{"formula": "AlNbO4", "sg": "F-43m", "xc": "GW (G0W0 from HSE06)", "calculated band gap [eV]": 7.72}
{"formula": "TiWGeSi3", "sg": "#5", "xc": "HSE06", "calculated band gap [eV]": 0.00}
{"formula": "SrPbSe2", "sg": "#123", "xc": "r2SCAN-L", "calculated band gap [eV]": 1.19}
{"formula": "BaY2O3", "sg": "C2/m", "xc": "HSE06", "calculated band gap [eV]": 0.00}
{"formula": "Zn4CuSi", "sg": "#123", "xc": "WC", "calculated band gap [eV]": 0.00}
{"formula": "Ca2Cu4SeS3", "sg": "#8", "xc": "r2SCAN", "calculated band gap [eV]": 1.46}
{"formula": "KYO2", "sg": "#194", "xc": "RS-DDH", "calculated band gap [eV]": 6.68}
{"formula": "HfSSe", "sg": "#156", "case": "at 1.5 GPa", "xc": "N12", "calculated band gap [eV]": 0.24}
{"formula": "TiCu2Al", "sg": "Fm-3m", "case": "+1.6% biaxial strain in the (001) plane", "xc": "HISS", "calculated band gap [eV]": 0.00}
{"formula": "InAlP2", "sg": "#115", "case": "biaxially strained by +2% in the (001) plane", "xc": "mBJ", "calculated band gap [eV]": 2.41, "experiment": "Al0.5In0.5P (alloy, F-43m): smallest direct gap = 2.69 eV (film, 5 K)"}
{"formula": "Ti2TaC2", "sg": "#15", "xc": "r2SCAN", "calculated band gap [eV]": 0.00}
{"formula": "YScAu2Ge2", "sg": "#156", "case": "biaxially strained by +1.6% in the (0001) plane", "xc": "HSE06", "calculated band gap [eV]": 0.00}
{"formula": "tetragonal ZrO2", "case": "at 15 GPa", "xc": "DD-RSH-CAM", "calculated band gap [eV]": 6.65, "experiment": "ZrO2 (tetragonal, P42/nmc) at ambient pressure: band gap = 5.8 eV"}
{"formula": "Ga4TeSe2S", "sg": "#8", "xc": "r2SCAN+rVV10", "calculated band gap [eV]": 1.24}
{"formula": "Hf3ZrGe4Sb4", "sg": "#107", "case": "at 1 GPa", "xc": "HSE06", "calculated band gap [eV]": 0.00}
{"formula": "HfNb2", "sg": "#63", "xc": "HISS", "calculated band gap [eV]": 0.00}